zinc-blende CdTe (F-43m)
functional: r2SCAN
directional harmonic mean hole mass ⟨1/mh*⟩⁻¹: 0.206 mₑ
Tm: 1289 K
lab value: hole mass 0.66 m_e (zincblende), melting point 1098 °C (cubic)

SnSb2Te4, free-standing 2D crystal, in-plane strain: +1.5%, biaxial
functional: PBEsol
conduction band minimum below the vacuum level: 4.53 eV

WHfO4 (Cmmm), with the lattice vectors of WRuO4
functional: LDA
mean density of states in a window of roughly ±0.2 eV centred on EF: 0.532 states/eV per atom

Pb2SSe (P-1), P-1-type ordering
functional: PBEsol0
remark: doubtful: it includes the strain energy of another functional's geometry
energy difference ΔE with respect to the C2/m ordered configuration: 1.730 meV/atom

Sn2BiTaO6 (Fm-3m)
functional: r2SCAN
formation enthalpy: -1.55 eV per atom

Mg5S4Te (I-4m2)
functional: PBEsol
directional harmonic mean hole mass ⟨1/mh*⟩⁻¹: 0.609 mₑ

cubic indium nitride
functional: GFN1-xTB (tight binding)
remark: without LO-TO splitting
maximum zone-center phonon frequency (no LO-TO splitting): 425 1/cm
lab value: InN (F-43m): highest zone-centre phonon 457 cm⁻¹ (film, Raman scattering)

γ-nickel
functional: PBEsol
remark: doubtful
bulk modulus B0: 231 GPa
lab value: bulk modulus 180 GPa (fcc, approximate value)

In2O3 (indium oxide) (P6/mmm)
functional: HSE06@PBE
theoretical bandgap energy: 1.89 eV
lab value: In2O3 (cubic, Ia-3): band gap 2.8 eV

B2 MnZn (Pm-3m), -1.6% biaxial strain in the (001) plane
functional: PBE
mean density of states in a window of roughly ±0.4 eV centred on EF: 0.610 states/eV per atom
largest normal-mode wavenumber at the simulation cell's Brillouin-zone center: 242.2 1/cm
maximum local spin moment: 3.319 Bohr magnetons
ΔE vs. the undeformed cell: -0.190 meV/atom
avg. in-plane stress (+ = tension): 0.087 GPa
lab value: unstrained Mn0.50Zn0.50 (alloy, β1, CsCl type, Pm-3m): ordered moment 3.4 μB (for Mn, canted, total Mn moment, neutron diffraction)

BaSn3O4 (Cm), with the lattice vectors of PbSn3O4
functional: HSE03
theoretical bandgap energy: 1.09 eV

TiSnS4 (Pc), +2.4% (001) biaxial strain
functional: HSE06
remark: doubtful: the k-points may have missed a band edge, or a crossing of bands
theoretical bandgap energy: 0.61 eV